First-principles data

Mg2GeSn (I4/mmm); SCAN+rVV10; volume 21 Å³/atom
MnAgZnIn (P4mm), -0.75% [110] uniaxial strain; r2SCAN; net magnetization 0.9 μB per atom
SrPtSn2Si (I4mm); HSE06; formation energy -0.7 eV/atom
TaCuAl (Imma); PBEsol; volume 14 Å³/atom
kesterite-type copper zinc tin sulfide, -4.5% [001] uniaxial strain; PET-OMat-S+D3(BJ) (machine-learned potential); volume 19 Å³/atom; vs experimental value: unstrained Cu2ZnSnS4 (I-4): volume 20.02 Å³/atom (293 K, diffraction)
ScCuS2 (P-421m); r2SCAN; mass density 4.047 g/cm³; mean NN distance 2.422 Å; unit cell dimension a 5.994 Å; unit-cell parameter c 3.943 Å; average nearest-neighbor distance at the 6-coordinate Sc site 2.582 Å
V2CGe MAX phase; BLYP; density of states N(E) averaged over approximately E_F ± 0.2 eV 0.696 states/eV per atom
BeAg2SiTe4 (I-4); PBEsol; electron effective mass m* 0.25 m_0